[DFT (LDA)] W3PtS5Se3 (P3m1) (remark: doubtful: it includes the strain energy of another functional's geometry): formation energy per atom = -0.62 eV/atom
[DFT-PBE] LuCr4Ge2 (P42/mnm): max. atomic spin moment ms = 0.000 Bohr magnetons
[DFT-PBE] MgIrP2 (R3m), at 2 GPa: density of states within about 0.2 eV of the Fermi energy = 0.484 states/eV per atom, mean Fermi velocity ⟨vF⟩ = 5.175 10⁵ m/s
[HSE06@PBE] Mg2InGa3O8 (R-3m): calculated Eg^dir = 4.289 eV
[WC] Pr2CuO4 (I4/mmm): magnetization M = 0.50 μB/atom
[WC] Sc3YGaN5 (R3m) (remark: doubtful: it includes the strain energy of another functional's geometry): formation energy per atom = -1.83 eV/atom
[DFT (LDA)] BaPbZr2O6 (Cm) (remark: doubtful): hole effective mass mh* harmonically averaged over directions = 1.589 m_0
[DFT (LDA)] TiIrO4 (Pmmm), +2% uniaxial strain along [010]: calculated bandgap energy = 0.00 eV
[MEAM (force field)] CoAl3 (Pm-3m), -3% uniaxial strain along [111]: cell volume per atom = 13.6 Å³ per atom
[DFT-r2SCAN] Sc2TaNbO8 (P2), -2.25% uniaxial strain along [001]: cell length a = 4.872 Å, lattice parameter b = 5.719 Å, lattice parameter c = 4.999 Å, mass per unit volume = 5.864 g cm⁻³, mean distance to the closest neighbouring atom = 1.944 Å, minimum distance from O to its nearest neighbors = 1.877 Å
[DFT (LDA)] ScGaN2 (P4/mmm), -2.4% uniaxial strain along [100]: ΔE vs. the undeformed cell = 7.597 meV/atom, uniaxial normal stress (compression negative) = -10.17 GPa
[DFT-PBE] KLiNb2O6 (R3), -1% biaxial strain in the (0001) plane: cell volume per atom = 15.4 Å³ per atom
[r2SCAN+rVV10] Fe2Pt3 (R-3m), spins alternating (11-20) planes: density of states within about 0.4 eV of the Fermi energy = 0.887 states/eV per atom, max. atomic spin moment ms = 2.823 Bohr magnetons
[MACE-MPA-0 (machine-learned potential)] YScO3 (Imma): formation energy per atom = -3.62 eV/atom
[MACE-MPA-0 (machine-learned potential)] Nb2ZrRe (P2/m): formation energy per atom = -0.07 eV/atom
[DFT-PBE] ScIn4AlN6 (Cm), +2% uniaxial strain along [100]: cell volume per atom = 14.9 Å³ per atom
[PET-OMAD-S (machine-learned potential)] In5Ga3O12 (P1), +2% biaxial strain in the (001) plane: ΔE vs. the undeformed cell = 6.900 meV/atom, average of the two in-plane principal stresses (tension taken as positive) = 4.877 GPa
[PET-MAD-S 1.6 (machine-learned potential)] CuZrH6 (R-3m): formation energy per atom = 0.06 eV/atom
[MACE-MPA-0 (machine-learned potential)] CoV2 (Fm-3m) (remark: doubtful: the cell is unstable against strain in DFT): elastic stiffness c11 = 175.6 GPa, elastic stiffness c12 = 107.5 GPa, elastic stiffness c44 = -6.90 GPa
[DFT-r2SCAN] Ca3ZnF8 (Cmmm): calculated Eg^dir = 5.960 eV
[DFT-PBEsol] W (Fm-3m) (remark: doubtful: the cell is unstable against strain in DFT): elastic stiffness c11 = 80.99 GPa, elastic stiffness c12 = 414.7 GPa, elastic stiffness c44 = -131.9 GPa
[RPBE] Na2O (Pn-3m), on the lattice of Ag2O (remark: without LO-TO splitting): ω_max(Γ) = 521 1/cm
[DFT-PBEsol] TlCu2TaS4 (Ama2) (remark: doubtful): average electron effective mass = 1.14 m_0
[DFT-PBE] beta-cristobalite SiO2 (Fd-3m), at 1.5 GPa: cell length a = 7.439 Å, mass per unit volume = 1.939 g cm⁻³, mean distance to the closest neighbouring atom = 1.611 Å, minimum nearest-neighbour distance for Si = 1.611 Å [observed: SiO2 (high-cristobalite, Fd-3m) at ambient pressure: a = 7.131 Å (high-temperature form); SiO2 (β-cristobalite, Fd-3m) at ambient pressure: density 2.2 g/cm³ (high-temperature form)]
[CHGNet 0.3.0 (machine-learned potential)] Ga3NO3 (R-3m), +2% uniaxial strain along [11-20], other dimensions held: ΔE vs. the undeformed cell = 2.817 meV/atom, uniaxial normal stress (compression negative) = 4.313 GPa
[DFT (LDA)] WMoTe4, isolated sheet: hole effective mass mh* harmonically averaged over directions = 0.540 m_0
[MS2] Te (C2/m) (remark: doubtful): density of states within about 0.2 eV of the Fermi energy = 0.166 states/eV per atom
[PET-OMAD-S+D3(BJ) (machine-learned potential)] Li7SbO6 (R3): cell volume per atom = 8.9 Å³ per atom [observed: volume 9.05 Å³/atom (diffraction)]
[MACE-MPA-0+D3(BJ) (machine-learned potential)] CdCl2-type MgCl2, +1.2% biaxial strain in the (0001) plane: ΔE vs. the undeformed cell = 1.849 meV/atom, average of the two in-plane principal stresses (tension taken as positive) = 1.099 GPa
[rVV10] ZnAl2P2I2 (R3m): cell volume per atom = 27.5 Å³ per atom
[DFT-PBE] CaFe4Al8 (Fmm2): cell length a = 5.042 Å, lattice parameter b = 12.33 Å, lattice parameter c = 12.33 Å
[DFT-PBEsol] Zr4CAs4 (I4/mmm), -1.2% biaxial strain in the (001) plane: average of the two in-plane principal stresses (tension taken as positive) = -1.127 GPa